tin(IV) sulfide in Fd-3m / PBEsol / volume per atom: 23.2 Å³/atom
Ge5Si3 in P3m1, +1.5% biaxial strain in the (0001) plane / LDA / volume per atom: 21.8 Å³/atom
MgSn3O4 in Pmm2, at 4.5 GPa / PBE+D3(BJ) / volume per atom: 15.5 Å³/atom
Nb3HfO8 in Immm, ε_biax = -0.8% in the (001) plane / MACE-MPA-0 (machine-learned potential) / volume per atom: 12.3 Å³/atom
Nb2W2ZrHf in Imm2 / PBE / volume per atom: 19.3 Å³/atom
β-MgCl2 in P-3m1 / r²SCAN+D4 / volume per atom: 22.2 Å³/atom [measured: volume 22.68 Å³/atom (diffraction)]
Cd3Bi2 in Pn-3m / PBE / volume per atom: 34.7 Å³/atom
NiAs-type cobalt arsenide / MACE-MPA-0 (machine-learned potential) / volume per atom: 13.9 Å³/atom [measured: CoAs (Cmcm): volume 13.43 Å³/atom (diffraction)]